Calculated properties

TiCu₂Se₂Te in Imm2, -1.5% (001) biaxial strain by r2SCANh => calculated smallest direct gap 1.274 eV
CrAl in Fd-3m, -1.5% biaxial strain in the (110) plane by HSE06 => calculated smallest direct gap 1.776 eV, largest spin moment on one atom 2.981 μB
PtHfCa₄O₈ in P2/m, -4.5% (010) biaxial strain by HSE06 => calculated smallest direct gap 2.761 eV, median energy of the optical transitions 10.27 eV
SnCdAsSb in Cc, +1% uniaxial strain parallel to [001] by mBJ (remark: doubtful: the gap is so narrow that the bands may be crossed or inverted) => calculated smallest direct gap 0.125 eV
Mg3HgZn3S7 in R3m by OFR2 => calculated smallest direct gap 1.309 eV
Pb₄Sr₂O₄BrCl₃ in P1, -3% (001) biaxial strain by evGW0@r2SCAN => calculated smallest direct gap 3.433 eV
Si4H8N2S2 in C2/c, -3% biaxial strain in the (100) plane by DD-r2SCANH => calculated smallest direct gap 6.177 eV
AgScSe₂ in P3m1 by evGW@r2SCAN => calculated smallest direct gap 3.075 eV
Sb2Ga2SSe5 in Cm by r2SCAN+D4 => calculated smallest direct gap 0.851 eV
Ca2ScTaO6 in Fm-3m by DD-RSH-CAM => calculated smallest direct gap 5.889 eV
HgBaKSb in P4̄3m by DD-r2SCANH => calculated smallest direct gap 1.508 eV
C₈H₄N₂ in P2₁/c by GW (G₀W₀@r2SCAN) => calculated smallest direct gap 5.899 eV
rock-salt YN in Fm3̄m, +1.5% uniaxial strain parallel to [001] by QSGW => calculated smallest direct gap 1.857 eV [measured: unstrained YN (Fm-3m): smallest direct gap 1.45 eV (powder, optical absorption edge)]
AgBa₂SbO₆ in I4/m, -2.4% uniaxial strain parallel to [001] by HSE06 (remark: doubtful: the k-points may have missed a band edge, or a crossing of bands) => calculated smallest direct gap 2.143 eV
C₁₀Br₈N₂ in P2₁/c by evGW0@r2SCAN => calculated smallest direct gap 4.933 eV
γ-Si3N4 in Fd-3m, -0.8% uniaxial strain along [110] by r2SCAN0 => calculated smallest direct gap 5.882 eV [measured: unstrained Si3N4 (γ, spinel, Fd-3m): band gap 5.05 eV (direct)]
ZrMo2Se8 in P-3m1 by HSE03+SOC => calculated smallest direct gap 0.545 eV, hole mass (harmonic mean over directions) 0.492 m_e
Nb2MoO8 in Cmm2, at 5 GPa by PBEsol => calculated smallest direct gap 1.734 eV
In4GaSb2As3 in Cm, +0.5% biaxial strain in the (100) plane by HSE06 => calculated smallest direct gap 0.174 eV
Ga₆InAs₇ in R3m, -1.6% (0001) biaxial strain by evGW0@r2SCAN => calculated smallest direct gap 1.211 eV
AlInSrF₆ in P312, using the CaInAlF₆ cell parameters by HSE06 => calculated smallest direct gap 4.974 eV
ZrSrO₃ in Pnma, +3% (100) biaxial strain, out-of-plane dimension fixed by GLLB-SC => calculated smallest direct gap 6.601 eV
TaNa₃F₈ in C2/c, pressurized to 4 GPa by LMBJ => calculated smallest direct gap 7.909 eV
BaSbH in P1, -1.5% (010) biaxial strain by HSE06 => calculated smallest direct gap 1.088 eV
HfGeO₄ in C2/m, using the TiGeO₄ cell parameters by GW (G₀W₀@HSE06) => calculated smallest direct gap 6.904 eV, median energy of the optical transitions 13.43 eV
ZnHgCd₄Te₆ in P3m1, +2% uniaxial strain parallel to [0001] by WC (remark: doubtful: the gap is so narrow that the bands may be crossed or inverted) => calculated smallest direct gap 0.133 eV
C₆H₄Br₂O₂S in Pc, +1% (001) biaxial strain by HSE06+D3(BJ) => calculated smallest direct gap 4.224 eV, hole mass (harmonic mean over directions) 4.645 m_e
InAlS₃ in R3m, using the AlInSe₃ cell parameters by r²SCAN => calculated smallest direct gap 1.924 eV
In2TeSe in P63mc by rev-vdW-DF2 (remark: doubtful: the gap is so narrow that the bands may be crossed or inverted) => calculated smallest direct gap 0.070 eV
ZrPbO₃ in R3̄c, [11̄00]–[0001] shear strain: +4.5% by TASK => calculated smallest direct gap 3.856 eV
Ti₂LaNaO₆ in P4/mmm, pressurized to 2.5 GPa by B3LYP => calculated smallest direct gap 3.947 eV
BTe₃O₃F₁₅ in P6₃/m, +1.5% (0001) biaxial strain by rVV10 => calculated smallest direct gap 3.421 eV